Calculations on ScAl in P4/mmm with r2SCAN yield a formation energy of -0.47 eV per atom.
With r2SCAN, we obtain for K2AcIO6 in Fm-3m a formation energy of -1.84 eV per atom.
With r²SCAN+rVV10, we obtain for bismuth thiochloride (BiSCl) in Pnma, No. 62 a formation energy of -0.82 eV per atom. When BiSCl (Pnma) is measured, the formation enthalpy is -207.5 kJ/mol (powder, 298 K, decomposition pressure measurements).
Calculations on neptunium americium oxide (NpAm4O10) in I4/mmm, No. 139 with r2SCAN yield a formation energy of -3.23 eV per atom.
Calculations on PdGaRhO6 in P42nm with r2SCAN yield a formation energy of -1.00 eV per atom.
With r2SCAN, we obtain for Zr2MnFe3 intermetallic in R-3m, No. 166 a formation energy of -0.19 eV per atom.
Calculations on Te7O6F30 in P-1, No. 2 with r²SCAN+rVV10 yield a formation energy of -2.00 eV per atom.
With r2SCAN, we obtain for CaAg3Ga2 in Cmmm a formation energy of -0.25 eV per atom.
With r2SCAN, we obtain for MnRhPtCu intermetallic in F-43m, No. 216 a formation energy of -0.31 eV per atom.
Calculations on strontium copper tungsten oxide (SrCuW2O8) in P-1, No. 2 with r²SCAN+U yield a formation energy of -2.24 eV per atom.
With r²SCAN+U+rVV10, we obtain for alpha-molybdenum(III) chloride a formation energy of -1.31 eV per atom. Measurements on it find a formation enthalpy of -403.3 kJ/mol (α, 298.15 K).
With r2SCAN, we obtain for HfNiCuAl intermetallic in P-6m2, No. 187 a formation energy of -0.51 eV per atom.
With r2SCAN, we obtain for copper chromium selenide (CuCrSe4) in P21/c, No. 14 a formation energy of -0.39 eV per atom.
With r2SCAN, we obtain for Pu2AsON in P3m1, No. 156 a formation energy of -2.05 eV per atom.
With r²SCAN+U, we obtain for Li5Co3O8 in C2/m a formation energy of -1.68 eV per atom.
Calculations on barium indium nitride (Ba3InN) in C2/m, No. 12 with r²SCAN+rVV10 yield a formation energy of -0.63 eV per atom.
With r²SCAN+rVV10, we obtain for BaSrAg2Bi2 in P-3m1 a formation energy of -0.76 eV per atom.
With r2SCAN, we obtain for LaCu2Ga2 in P4/nmm a formation energy of -0.48 eV per atom.
With r²SCAN+rVV10, we obtain for Tl3CuTe2Se6 in C2/m a formation energy of -0.18 eV per atom.
Calculations on scandium zirconium nitride (Sc5ZrN4) in C2/m, No. 12 with r2SCAN yield a formation energy of -1.71 eV per atom.
Calculations on Na5AgO4 in C2/m with r2SCAN yield a formation energy of -1.19 eV per atom.
With r2SCAN, we obtain for dysprosium manganese carbide (Dy12Mn5C15) in P-62m, No. 189 a formation energy of -0.47 eV per atom.
Calculations on scandium palladium germanide (ScPd6Ge) in Amm2, No. 38 with r2SCAN yield a formation energy of -0.58 eV per atom.
Calculations on ordered CuI0.5Br0.5 in I-42d, No. 122 with r²SCAN+rVV10 yield a formation energy of -0.23 eV per atom.
Calculations on bismuth gold sulfide (BiAuS2) in R-3m, No. 166 with r²SCAN+rVV10 yield a formation energy of -0.21 eV per atom.
With r²SCAN+rVV10, we obtain for C11H12O4 in P-1, No. 2 a formation energy of -0.32 eV per atom.
Calculations on V6O11F in C2, No. 5 with r²SCAN+U yield a formation energy of -2.53 eV per atom.
Calculations on TiBi in P63/mmc with r2SCAN yield a formation energy of -0.22 eV per atom.
With r2SCAN, we obtain for AgIn12Bi3 in P4/mmm a formation energy of 0.04 eV per atom.
Calculations on NaLuCr2O8 in I-4m2 with r2SCAN yield a formation energy of -2.37 eV per atom.
Calculations on nickel platinum phosphide (Ni8PtP2) in Cm, No. 8 with r2SCAN yield a formation energy of -0.24 eV per atom.
Calculations on barium iron arsenide (Ba2FeAs2) in Ibam, No. 72 with r²SCAN+rVV10 yield a formation energy of -0.99 eV per atom.